chalcopyrite silver gallium selenide (space group I-42d) by rVV10 -> G_iso 14.7 GPa, isotropic Young's modulus 40.3 GPa, Poisson coefficient ν in the isotropic approximation 0.367, elastic constant C11 66.2 GPa, elastic constant C12 43.7 GPa, elastic constant C13 44.0 GPa [expt.: C11 80.1 GPa (inelastic neutron scattering), C12 51.6 GPa (inelastic neutron scattering), C13 52.6 GPa (inelastic neutron scattering)]
MnWO4 (space group P2/c) by r2SCANh -> enthalpy of formation -2.3 eV atom⁻¹ [expt.: formation enthalpy -315.52 kcal/mol, or -2.2804 eV/atom (298 K, derived using literature thermochemical data, hydrogen reduction equilibrium)]
cubic zinc disulfide (space group Pa-3) by HSE06 -> enthalpy of formation -0.5 eV atom⁻¹
orthorhombic Ba2BiInS5 (space group Cmc2_1) by r²SCAN -> cell parameter a 4.187 Å, b-axis length 18.470 Å, lattice parameter c 12.921 Å [expt.: a = 4.253, b = 18.252, c = 12.685 Å (293 K, diffraction, on the paper's own axes)]
defect chalcopyrite CdIn2Te4 (space group I-4), on the r2SCAN+rVV10 structure by G0W0 from r2SCAN, plus r2SCAN's shift by spin-orbit coupling -> theoretical minimum vertical gap between the valence and conduction bands 1.60 eV [expt.: smallest direct gap 1.25 eV]
rock-salt europium selenide by PBE0 -> elastic constant C33 106 GPa, elastic constant C44 23.1 GPa, elastic constant C66 23.1 GPa [expt.: C44 22.8 GPa (NaCl type, single crystal)]
rock-salt lead telluride by HSEsol -> static relative permittivity 438 [expt.: static permittivity 428 (298 K)]
orthorhombic Ag2VI3O11 (space group Pbca) by r2SCAN+rVV10, corrected for spin-orbit coupling -> enthalpy of formation -0.8 eV atom⁻¹